| formula | symmetry | method | V/N [Å^3/atom] | measured |
|---|---|---|---|---|
| Sc5Sn3 | P63/mcm | DFT (PBE) | 24 | volume 22.85 Å³/atom (diffraction) |
| B2 cesium iodide | - | rVV10 | 47 | volume 47.62 Å³/atom (diffraction) |
| Ba2BiInS5 | Cmc21 | rVV10 | 28 | volume 27.36 Å³/atom (293 K, diffraction) |
| RbCu2VS4 | Ama2 | MS2 | 23 | volume 22.71 Å³/atom (293 K, diffraction) |
| Nb3Ir | Pm-3n | optB88-vdW | 17 | volume 16.89 Å³/atom (diffraction) |
| C16 copper dialuminide | - | revPBE | 15 | volume 14.96 Å³/atom (diffraction) |
| CdI2-type MgI2 | P-3m1 | BEEF-vdW | 38 | volume 34.18 Å³/atom (150 K, diffraction) |
| anti-NiAs-type chromium monohydride | - | BLYP | 7 | - |
| LaPt | Cmcm | optB88-vdW | 25 | - |
| Na2B8O13 | P21/c | PBE0 | 11 | volume 10.60 Å³/atom (diffraction) |
| Ti4Ni2O | Fd-3m | rev-vdW-DF2 | 13 | volume 12.98 Å³/atom (diffraction) |
| Cd2Re2O7 | Fd-3m | B3LYP | 13 | volume 12.13 Å³/atom (diffraction) |
| C15 YRh2 | - | HSE06+D3 | 17 | volume 17.56 Å³/atom (diffraction) |
| barite-type lead(II) sulfate | - | r2SCAN+D4 | 13 | - |
| Tl-2212 (Tl2Ba2CaCu2O8) | I4/mmm | r2SCANh | 15 | volume 14.52 Å³/atom (diffraction) |
| full-Heusler Ni2HfSn | Fm-3m | r2SCAN+rVV10 | 15 | volume 15.19 Å³/atom (diffraction) |
| rock salt potassium chloride | Fm-3m | r2SCAN+D4 | 31 | volume 30.94 Å³/atom (diffraction) |
| AsSeI | P21/c | r2SCAN meta-GGA | 33 | volume 30.09 Å³/atom (diffraction) |
| chalcopyrite cadmium silicon arsenide | - | HSE06+D3 | 23 | - |
| inverse spinel nickel ferrite | Imma | r2SCAN meta-GGA | 10 | - |
| zinc selenite (ZnSeO3) | Pbca | PET-OMat (a learned potential that was trained on PBE), at its own relaxed structure and not DFT's | 14 | volume 13.40 Å³/atom (diffraction) |
| stibiocolumbite (NbSbO4) | - | HSE06 hybrid DFT | 14 | volume 13.47 Å³/atom (diffraction) |
| LiSAF (LiSrAlF6) | P-31c | BLYP | 14 | - |
| CsIO3 | R3m | BEEF-vdW | 23 | volume 20.37 Å³/atom (296 K, diffraction) |